Calculated properties

Na2CuBiF6 [P4/mmm, tetragonal] by PBE+D3 => DOS within ~0.2 eV of EF 0.117 states/eV per atom
Ag3In [P-6m2, hexagonal] by DFT-PBE (remark: doubtful) => DOS within ~0.2 eV of EF 0.285 states/eV per atom, average Fermi velocity 9.481 10⁵ m/s
PbCdSe2 [P4mm, tetragonal] by r²SCAN+rVV10 => DOS within ~0.2 eV of EF 0.118 states/eV per atom
aluminium diboride [P6/mmm, hexagonal] by DFT-PBEsol => DOS within ~0.2 eV of EF 0.124 states/eV per atom
Li2AgCd [F-43m, cubic] by DFT (LDA) => DOS within ~0.2 eV of EF 0.365 states/eV per atom, average Fermi velocity 9.183 10⁵ m/s
PtCuAl2 [P4mm, tetragonal], on the lattice of NiCuAl2 by DFT-PBE => DOS within ~0.2 eV of EF 0.243 states/eV per atom, average Fermi velocity 8.281 10⁵ m/s
NiAs-type chromium(II) telluride, -1% biaxial strain in the (0001) plane by DFT (LDA) => DOS within ~0.2 eV of EF 0.711 states/eV per atom, average Fermi velocity 3.681 10⁵ m/s, spin polarisation near the Fermi level 42.34 %, maximum site-projected spin moment 3.602 μB; vs measured: unstrained CrTe (NiAs type, P63/mmc): ordered moment = 2.45 μB (for Cr)
TaNb3C2N2 [Pmm2], +0.5% biaxial strain in the (001) plane by DFT (r2SCAN) => DOS within ~0.2 eV of EF 0.535 states/eV per atom, total energy per atom referenced to zero strain 1.189 meV per atom, average in-plane stress (tensile positive) 3.540 GPa
Ta2MoOs [Fm-3m] by TPSS => DOS within ~0.2 eV of EF 0.267 states/eV per atom, average Fermi velocity 5.205 10⁵ m/s
HfTiCSi [R3m] by DFT-PBEsol => DOS within ~0.2 eV of EF 0.406 states/eV per atom, average Fermi velocity 4.709 10⁵ m/s
TaMoS4 [P-6m2, hexagonal], +1.5% biaxial strain in the (0001) plane by DFT-PBE => DOS within ~0.2 eV of EF 0.398 states/eV per atom
Pd3Y2AlI2 [I-4m2, tetragonal] by DFT-PBE => DOS within ~0.2 eV of EF 0.397 states/eV per atom
Li4Pd2AgAl [R-3m, rhombohedral], on the lattice of Li4Au2AgAl by rev-vdW-DF2 => DOS within ~0.2 eV of EF 0.327 states/eV per atom
body-centered cubic columbium by DFT (r2SCAN) => DOS within ~0.2 eV of EF 1.464 states/eV per atom, average Fermi velocity 5.790 10⁵ m/s, isotropically averaged Drude plasma energy 9.261 eV, direction-averaged ρλ 3.970 10⁻¹⁶ Ω m²; vs measured: plasma energy = 7.91 eV (from infrared Drude fit, optical), product of resistivity and mean free path = 3.7 10⁻¹⁶ Ω m² (the empirical constant of Goodman and Kuhn)
W2Si3Ge [Amm2, orthorhombic], +0.8% biaxial strain in the (001) plane by DFT (r2SCAN) => DOS within ~0.2 eV of EF 0.085 states/eV per atom, total energy per atom referenced to zero strain 2.694 meV per atom, average in-plane stress (tensile positive) 3.939 GPa
LuTaS2Se2 [Pm, monoclinic] by PBE+D3(BJ) => DOS within ~0.2 eV of EF 0.135 states/eV per atom
SnSeTe, sheet by DFT-PBE => DOS within ~0.2 eV of EF 0.395 states/eV per atom
PtSn2 [Fm-3m, cubic], on the lattice of PtAl2 by WC => DOS within ~0.2 eV of EF 0.292 states/eV per atom, average Fermi velocity 7.511 10⁵ m/s
W2Co2CuAl3 [Pmmm] by DFT-PBEsol => DOS within ~0.2 eV of EF 0.778 states/eV per atom
GaInNAs [R3m, rhombohedral], at 4 GPa by r²SCAN+rVV10 => DOS within ~0.2 eV of EF 0.201 states/eV per atom
shandite-type Ni3Sn2S2, at 5 GPa by DFT-PBEsol => DOS within ~0.2 eV of EF 0.482 states/eV per atom
ZnCo2Ge [Fm-3m, cubic], on the lattice of FeCo2Ge by SCAN => DOS within ~0.2 eV of EF 0.471 states/eV per atom, average Fermi velocity 5.447 10⁵ m/s, maximum site-projected spin moment 0.606 μB
Nb2GeO2, isolated sheet by SCAN => DOS within ~0.2 eV of EF 0.590 states/eV per atom
CaCuO2 [P4/mmm, tetragonal] by WC => DOS within ~0.2 eV of EF 0.180 states/eV per atom, average Fermi velocity 6.558 10⁵ m/s, isotropic shear modulus μ (Hill approximation) 75.21 GPa, E_Hill 190.6 GPa, elastic stiffness c11 331.0 GPa, elastic stiffness c12 160.8 GPa
TaSiC2 [P6_3mc, hexagonal] by LAK => DOS within ~0.2 eV of EF 0.306 states/eV per atom
Y2ScNb [Pmm2] by DFT (LDA) => DOS within ~0.2 eV of EF 1.205 states/eV per atom, average Fermi velocity 2.395 10⁵ m/s
Fe6ZnSi [P2/m, monoclinic], -0.8% uniaxial strain along [100] by DFT-PBE => DOS within ~0.2 eV of EF 0.633 states/eV per atom, spin polarisation near the Fermi level -2.54 %, maximum site-projected spin moment 2.473 μB, total energy per atom referenced to zero strain 0.747 meV per atom, uniaxial stress (+ tensile, − compressive) -2.347 GPa
CuSnO2, isolated sheet, +1% uniaxial strain along a shortest lattice vector by DFT-PBE (remark: doubtful) => DOS within ~0.2 eV of EF 0.227 states/eV per atom
CdI2-type rhodium ditelluride by PBE+D3(BJ) => DOS within ~0.2 eV of EF 0.535 states/eV per atom
tungsten monophosphide [P6_3mc, hexagonal] by DFT (r2SCAN) => DOS within ~0.2 eV of EF 0.609 states/eV per atom
GdRu2Ge2 [I4/mmm, tetragonal], on the lattice of GdFe2Ge2 by DFT (r2SCAN) => DOS within ~0.2 eV of EF 0.550 states/eV per atom, maximum site-projected spin moment 6.836 μB
Hg4SeSTe2 [P4/mmm], on the lattice of Pb4SeSTe2 by DFT (r2SCAN) => DOS within ~0.2 eV of EF 0.680 states/eV per atom